{"compound": "tetragonal As1 Cu1 Si1 Zr1", "space_group": "#129", "system": "neutral V_As defect, 32-atom supercell", "method": "optB86b-vdW", "electronic density of states near the Fermi level (within about 0.4 eV) [states/eV per atom]": 0.236}
{"compound": "MgSnN2", "space_group": "P3m1", "system": "(11-20) surface, 3.5 Å film", "method": "HSE03", "ionization energy [eV]": 6.18}
{"compound": "Sn6MgZnO8", "space_group": "P1", "method": "DFT (r2SCAN)", "electron effective mass m* [m_e]": 0.51}
{"compound": "OsFeNi2B4", "space_group": "Pm", "method": "DFT (PBEsol)", "remark": "doubtful: it includes the strain energy of another functional's geometry", "alloy formation enthalpy from the Pm parent compounds OsFe₃B₄ and OsNi₃B₄ [meV/atom]": -9.692}
{"compound": "monoclinic Mo1 Re1 S4", "space_group": "#6", "system": "two-dimensional (2D) nanosheet, 2L", "method": "r2SCAN+rVV10", "E_vac − E_F [eV]": 4.57}
{"compound": "orthorhombic C3 Mo1 Nb1 W1", "space_group": "#38", "method": "PET-OMat-S (machine-learned potential)", "average volume per atom [Å³ per atom]": 10.9}
{"compound": "YNi2Si2", "space_group": "I4/mmm", "system": "(100) surface, 7.9 Å film", "method": "DFT (PBE)", "electronic density of states near the Fermi level (within about 0.2 eV) [states/eV per atom]": 0.668}
{"compound": "PbSnSSe", "space_group": "R3m", "system": "(11-20) surface, 8.4 Å film", "method": "DFT (PBEsol)", "nearest-neighbor distance averaged over all atoms [Å]": 2.692, "film thickness measured between the outermost atomic centers [Å]": 6.471, "shortest interatomic distance [Å]": 2.624}
{"compound": "rhombohedral Al1 Ga1 In2 O6", "space_group": "#146", "method": "hybrid DFT (HSE06)", "computed bandgap [eV]": 3.83}
{"compound": "Fe3C", "space_group": "Pnma", "measured": "a = 5.092, b = 6.741, c = 4.527 Å (diffraction, on the paper's own axes)", "method": "DFT (PBEsol)", "lattice parameter a [Å]": 4.934, "b [Å]": 6.681, "unit cell dimension c [Å]": 4.369}
{"compound": "tetragonal Ba1 Cd11", "space_group": "#141", "method": "SevenNet-0 (machine-learned potential)", "G_Hill [GPa]": 6.26, "VRH Young's modulus [GPa]": 17.87, "elastic stiffness coefficient c11 [GPa]": 47.03, "elastic stiffness coefficient c12 [GPa]": 38.16, "elastic stiffness coefficient c13 [GPa]": 35.33, "elastic stiffness coefficient c33 [GPa]": 51.72}
{"compound": "InGaNSb", "space_group": "P3m1", "system": "(11-20) surface, 5.8 Å film", "method": "PET-OMat-S (machine-learned potential)", "E_surf [J m-2]": 0.29}
{"compound": "rhombohedral silver orthothioarsenite (Ag₃AsS₃)", "space_group": "#161", "measured": "a = 10.76, c = 8.66 Å (proustite)", "method": "DFT (r2SCAN)", "lattice parameter a [Å]": 10.72, "unit cell dimension c [Å]": 9.150}
{"compound": "Ta2WMo2", "space_group": "C2/m", "system": "(100) surface, 19.4 Å film", "method": "DFT (r2SCAN)", "electronic density of states near the Fermi level (within about 0.2 eV) [states/eV per atom]": 0.559}
{"compound": "tetragonal CsAuI3", "space_group": "I4/mmm", "measured": "a = 8.285, c = 12.085 Å (tetragonal distorted perovskite, single crystal, 298 K, single-crystal X-ray diffraction)", "method": "DFT (PBE)", "lattice parameter a [Å]": 8.465, "unit cell dimension c [Å]": 12.51}
{"compound": "LiAlO2", "space_group": "P41212", "system": "(001) surface, 9.4 Å film", "method": "PW91", "ionization energy [eV]": 6.40}
{"compound": "ScInGa2O6", "space_group": "P-3m1", "system": "(10-10) surface, 8.6 Å film", "method": "DFT (PBE)", "EA [eV]": 4.54}
{"compound": "GeSb2Te4", "space_group": "R3m", "system": "sheet, 1 layer", "method": "hybrid DFT (HSE06)", "remark": "doubtful", "ionization energy [eV]": 4.67}
{"compound": "monoclinic Cl4 Mg1 Zn1", "space_group": "#12", "system": "two-dimensional (2D) nanosheet, 2L", "method": "PBE+D3(BJ)", "cleavage energy E_cl [J m-2]": 0.21}
{"compound": "3R-molybdenum(IV) telluride", "system": "two-dimensional (2D) nanosheet, layer count 1", "method": "PBE+D2", "cleavage energy E_cl [J m-2]": 0.48}
{"compound": "cubic F8 Li7 Na1", "space_group": "#225", "method": "DFT (PBEsol)", "electron effective mass m* [m_e]": 0.81}
{"compound": "trigonal Mg1 O2 Zn1", "space_group": "#156", "measured": "Mg0.5Zn0.5O (alloy): band gap 4.5 eV (film)", "method": "DFT (r2SCAN)", "computed maximum gap around the Fermi energy [eV]": 2.305, "computed energy gap between occupied and unoccupied states [eV]": 2.305}
{"compound": "rhombohedral Sb2 Se2 Te1", "space_group": "#160", "measured": "volume 28.79 Å³/atom (diffraction)", "method": "PET-OMAD-S+D3(BJ) (machine-learned potential)", "average volume per atom [Å³ per atom]": 26.4}
{"compound": "Cd1 O3 P1", "system": "two-dimensional (2D) nanosheet", "method": "hybrid DFT (HSE06)", "computed bandgap [eV]": 3.25}